* distorted inverse spinel LiCuVO<sub>4</sub>: r²SCAN mean atomic volume 10.1 Å3/atom [expt.: volume 10.29 Å³/atom (diffraction)]
* marcasite-type CrSb<sub>2</sub>: SCAN a 6.034 Å, lattice parameter b 6.902 Å, c 3.305 Å [expt.: a = 6.025, b = 6.871, c = 3.271 Å (powder, X-ray diffraction, on the paper's own axes)]
* rock-salt RbBr, using the r2SCAN-rVV10 relaxed structure: G0W0 from HSE06 calculated E<sub>gap</sub> 7.64 eV [expt.: band gap 7.2 eV (rock salt, mostly low-temperature values)]
* Pb<sub>7</sub>O<sub>4</sub>(BO<sub>3</sub>)Br<sub>3</sub> (space group C2/c): B3LYP (remark: it relaxed far from the starting structure) a 17.405 Å, lattice parameter b 9.060 Å, c 22.376 Å, interaxial angle β 99.09 degrees
* Tl<sub>2</sub>Ba<sub>2</sub>CaCu<sub>2</sub>O<sub>8</sub> (space group I4/mmm): r2SCAN+rVV10 (remark: in its own antiferromagnetic order) net magnetic moment μ 0.00 Bohr magnetons per atom
* L12 FePd<sub>3</sub> (space group Pm-3m): r2SCANh mean atomic volume 14.4 Å3/atom
* perovskite BaZrS<sub>3</sub> (space group Pnma): HSE06 a 7.119 Å, lattice parameter b 9.988 Å, c 7.006 Å [expt.: a = 7.076, b = 9.991, c = 7.027 Å (single crystal, 296 K, single-crystal X-ray diffraction, on the paper's own axes)]
* SmScO<sub>3</sub> (space group Pnma): PBE0 (remark: 4f levels left out) calculated E<sub>gap</sub> 7.02 eV [expt.: SmScO3 (Pnma): optical gap 5.55 eV (from extrapolating the direct absorption edge, at an unstated temperature, by spectroscopic ellipsometry, on a film)]
* chalcopyrite ZnGeAs<sub>2</sub>: r2SCAN+D3 orientation-averaged shear modulus G 44.8 GPa, orientation-averaged Young's modulus 112 GPa, isotropic transverse contraction ratio 0.245, elastic stiffness c11 114 GPa, elastic stiffness c12 51.8 GPa, elastic stiffness c13 52.9 GPa
* A15 Nb3Sn (space group Pm-3n): GGA-PBEsol a 5.257 Å [expt.: a = 5.29 Å]
* CuSe<sub>3</sub>Br (space group Pmna): r2SCAN+D4 bulk modulus B<sub>0</sub> 24 GPa
* copper metaborate CuB2O4: B3LYP site-resolved spin magnetic moment of Cu 0.74 Bohr magnetons
* α-ThSi2-type LaSi<sub>2</sub> (space group I4<sub>1</sub>/amd): MS2 a 4.338 Å, c 13.554 Å [expt.: a = 4.272, c = 13.72 Å (ThSi2 type)]
* TiCl<sub>4</sub> (space group P2<sub>1</sub>/c): r2SCAN0 calculated minimum direct band gap 5.89 eV
* willemite (Zn<sub>2</sub>SiO<sub>4</sub>): vdW-DF3-opt2 ΔE<sub>f</sub> -2.17 eV/atom [expt.: formation enthalpy -2.4233 eV/atom (298 K)]
* olivine-type Tm<sub>2</sub>ZnS<sub>4</sub>: vdW-DF3-opt2 a 13.253 Å, lattice parameter b 7.718 Å, c 6.251 Å [expt.: a = 13.308, b = 7.769, c = 6.285 Å (diffraction, on the paper's own axes)]
* EuIr<sub>2</sub>Si<sub>2</sub> (space group I4/mmm): optB86b-vdW net magnetic moment μ 1.35 Bohr magnetons per atom
* AlVTe<sub>2</sub>O<sub>8</sub> (space group P2<sub>1</sub>/c): rVV10 mean atomic volume 13.2 Å3/atom [expt.: volume 13.05 Å³/atom (298 K, diffraction)]
* Ti<sub>5</sub>Ge<sub>3</sub> (space group P6<sub>3</sub>/mcm): BEEF-vdW a 7.586 Å, c 5.210 Å [expt.: a = 7.537, c = 5.223 Å (Mn5Si3 type, X-ray diffraction)]
* Sr-åkermanite (Sr<sub>2</sub>MgSi<sub>2</sub>O<sub>7</sub>), using the r²SCAN-relaxed structure: HSE06 calculated minimum direct band gap 6.62 eV
* Bi12TiO20 (space group I23), on the r2SCAN structure: LAK calculated E<sub>gap</sub> 2.97 eV [expt.: optical gap 2.9 eV (sillenite, approximate absorption edge)]
* orthoferrite YFeO<sub>3</sub>: r2SCAN+rVV10 mean atomic volume 11.1 Å3/atom [expt.: volume 11.19 Å³/atom (diffraction)]
* beryllonite (BeNaPO4) (space group P2_1/c): revPBE+D3 total (electronic + ionic) dielectric constant 6.3
* argyrodite-type Ag<sub>7</sub>AsS<sub>6</sub>: PBE+D3 mean atomic volume 20.0 Å3/atom [expt.: volume 20.52 Å³/atom (diffraction)]